First-principles data

- hafnium tantalum tungsten nitride HfTa2W4N7 in No. 12: SevenNet-0 (machine-learned potential) atomic volume 10.7 Å^3/atom
- Ga6P2AsSb3 in No. 6: PW91 atomic volume 25.8 Å^3/atom
- spinel Y2CdS4 in No. 227, at 1.5 GPa: r²SCAN atomic volume 24.9 Å^3/atom
- barium strontium titanium oxide BaSrTi2O6 in No. 123, -0.75% uniaxial strain along [001]: GGA-PBE atomic volume 12.6 Å^3/atom
- Mg2SnGeO6 in No. 146, +2% biaxial strain in the (11-20) plane: GGA-PBE atomic volume 11.0 Å^3/atom
- lutetium ruthenium silicide LuRu2Si2 in No. 139: DFT-LDA atomic volume 15.6 Å^3/atom; vs experiment: volume 16.06 Å³/atom (diffraction)
- vanadium tantalum silicide VTaSi2 in No. 65: GGA-PBE atomic volume 14.5 Å^3/atom
- LaBiAl2O6 in I-42m: SevenNet-l3i5+D3(BJ) (machine-learned potential) atomic volume 10.8 Å^3/atom
- PbTi2SnO6 in P4/mmm: r²SCAN atomic volume 12.1 Å^3/atom
- In3As2Sb in No. 156, +1.5% uniaxial strain along [11-20]: PET-OMat-S (machine-learned potential) atomic volume 32.1 Å^3/atom
- delafossite PdCoO2 in R-3m: PET-OMat-S (machine-learned potential) atomic volume 10.5 Å^3/atom
- intermetallic Co2PtNi2 in No. 160, +2.4% biaxial strain in the (11-20) plane: SevenNet-l3i5 (machine-learned potential) atomic volume 12.5 Å^3/atom
- Ga7P4As2Sb in No. 160: GGA-PBE atomic volume 22.9 Å^3/atom
- CdSbScS4 in No. 82: PET-OMAD-S (machine-learned potential) atomic volume 26.4 Å^3/atom
- Sn3SSe2 in P-3m1: vdW-DF-C09 atomic volume 26.4 Å^3/atom
- Zr2InC MAX phase in P63/mmc, -3% biaxial strain in the (0001) plane: GGA-PBEsol atomic volume 17.1 Å^3/atom
- SnSiGe2 in R3m, +2.4% biaxial strain in the (0001) plane: MACE-MPA-0 (machine-learned potential) atomic volume 26.1 Å^3/atom
- Rb7VPAs3 in Pmn21: GGA-PBE atomic volume 36.5 Å^3/atom
- magnesium mercury zinc sulfide MgHg2Zn2S5 in No. 44: GGA-PBE atomic volume 23.2 Å^3/atom
- VTi3Si2Ge2 in Pm: r²SCAN atomic volume 14.9 Å^3/atom
- In2PAs in P3m1: GGA-PBE atomic volume 28.3 Å^3/atom
- Cs-I: PET-OMat-S (machine-learned potential) atomic volume 114.7 Å^3/atom; vs experiment: volume 111.66 Å³/atom (78 K, diffraction)
- strontium titanium zirconium oxide Sr2TiZrO6 in No. 124: SevenNet-l3i5 (machine-learned potential) atomic volume 13.4 Å^3/atom
- rubidium barium indium phosphide RbBaInP2 in No. 115: PET-OMAD-S (machine-learned potential) atomic volume 38.9 Å^3/atom